Computed values

| Formula | Space group | lab value | Functional | Result |
|---|---|---|---|---|
| monoclinic Cd<sub>3</sub>O<sub>2</sub>Cl<sub>2</sub> | No. 14 | - | HSE06 hybrid DFT | theoretical least direct gap 2.84 eV |
| rhombohedral (H<sub>3</sub>O)Cl | No. 160 | - | HSE06 hybrid DFT | theoretical least direct gap 6.82 eV |
| tetragonal BaCrO<sub>4</sub> | No. 121 | BaCrO4 (Pnma): band gap 2.63 eV (powder, UV-visible diffuse reflectance) | HSE06 hybrid DFT | theoretical least direct gap 3.94 eV |
| AcAlF6 | R-3 | - | HSE06 hybrid DFT | theoretical least direct gap 10.24 eV |
| Ba3(O2)2I2 | C2/c | - | HSE06 hybrid DFT | theoretical least direct gap 4.69 eV |
| CaIn2O4 | Fd-3m | CaIn2O4 (Pnma): band gap 3.2 eV (powder, approximate, RuO2-loaded photocatalyst) | HSE06 hybrid DFT | theoretical least direct gap 3.56 eV |
| ScAlCO | R-3m | - | HSE06 hybrid DFT | theoretical least direct gap 0.77 eV |
| K2Tl10U3O15 | C2/m | - | HSE06 hybrid DFT | theoretical least direct gap 2.80 eV |
| tetragonal MgBeSe<sub>2</sub> | No. 122 | - | HSE06 hybrid DFT | theoretical least direct gap 3.62 eV |
| tetragonal La<sub>2</sub>O<sub>2</sub>Te | No. 139 | - | HSE06 hybrid DFT | theoretical least direct gap 3.08 eV |
| triclinic CaSn<sub>2</sub>F<sub>6</sub> | No. 2 | - | r2SCAN+rVV10 | theoretical least direct gap 3.73 eV |
| trigonal BiSbBr<sub>6</sub> | No. 149 | - | optB86b-vdW | theoretical least direct gap 2.10 eV |
| BeCo2O4 | P-3m1 | - | HSE06 hybrid DFT | theoretical least direct gap 3.62 eV |
| tetragonal LiAsF<sub>6</sub> | No. 84 | - | HSE06 hybrid DFT | theoretical least direct gap 8.37 eV |
| tetragonal Cu<sub>2</sub>ZnO<sub>2</sub> | No. 139 | - | HSE06 hybrid DFT | theoretical least direct gap 2.43 eV |
| monoclinic CsBa<sub>3</sub>Pb<sub>2</sub>F<sub>11</sub> | No. 8 | - | r2SCAN meta-GGA | theoretical least direct gap 5.01 eV |
| rhombohedral Sr<sub>2</sub>AsI | No. 166 | - | HSE06 hybrid DFT | theoretical least direct gap 2.27 eV |
| lucabindiite (KAs<sub>4</sub>O<sub>6</sub>Cl) | - | - | HSE06 hybrid DFT | theoretical least direct gap 4.84 eV |
| monoclinic Li<sub>2</sub>BaCaH<sub>6</sub> | No. 8 | - | DFT (PBEsol) | theoretical least direct gap 1.83 eV |
| ThN2H2 | P21/m | - | HSE06 hybrid DFT | theoretical least direct gap 3.95 eV |
| KNaSiF6 | F-43m | - | r2SCAN meta-GGA | theoretical least direct gap 8.36 eV |
| rhombohedral Na<sub>2</sub>SiTeO<sub>6</sub> | No. 146 | - | HSE06 hybrid DFT | theoretical least direct gap 5.40 eV |
| famatinite Cu<sub>3</sub>SbS<sub>4</sub> | - | band gap 0.74 eV (famatinite, 298 K) | HSE06 hybrid DFT | theoretical least direct gap 0.42 eV |
| triclinic ZnNiSb<sub>2</sub>F<sub>16</sub> | No. 2 | - | HSE06 hybrid DFT | theoretical least direct gap 3.11 eV |
| tetragonal CsAlS<sub>2</sub> | No. 122 | - | HSE06 hybrid DFT | theoretical least direct gap 4.65 eV |
| P-AuBr | - | - | HSE06 hybrid DFT | theoretical least direct gap 2.53 eV |
| α-Hg<sub>2</sub>MoO<sub>4</sub> | - | - | HSE06 hybrid DFT | theoretical least direct gap 2.56 eV |
| WSeS | P-3m1 | WSeS (alloy, P63/mmc): optical gap 1.77 eV (1 layer, micro-photoluminescence peak) | HSE06 hybrid DFT | theoretical least direct gap 2.10 eV |
| tetragonal PaON | No. 129 | - | HSE06 hybrid DFT | theoretical least direct gap 3.09 eV |
| triclinic ZrS<sub>2</sub>Br<sub>2</sub> | No. 2 | - | HSE06+D3 | theoretical least direct gap 2.26 eV; density 4.19 g/cm³; energy above competing phases -7 meV/atom |
| orthorhombic CsIn<sub>2</sub>F<sub>7</sub> | No. 65 | - | HSE06 hybrid DFT | theoretical least direct gap 6.08 eV |
| orthorhombic HfNF | No. 69 | - | HSE06 hybrid DFT | theoretical least direct gap 3.61 eV |